Simulation summary

Formula  Space group  Theory  Polycrystalline longitudinal elastic wave velocity v_l [km s⁻¹]  Polycrystalline transverse sound velocity [km s⁻¹]  Debye temperature (elastic) [K]  observed
B2 CoAl  Pm-3m  MACE-MPA-0 (machine-learned potential)  7.476  4.340  633.7  Debye temperature 630 K (calorimetric, adiabatic low-temperature calorimetry)
cubic YFeO3  #221  PET-OMat-S (machine-learned potential)  6.092  3.873  560.2  YFeO3 (Pnma): longitudinal speed of sound 6.9 km/s (single crystal), transverse speed of sound 4.1 km/s (single crystal, 298 K)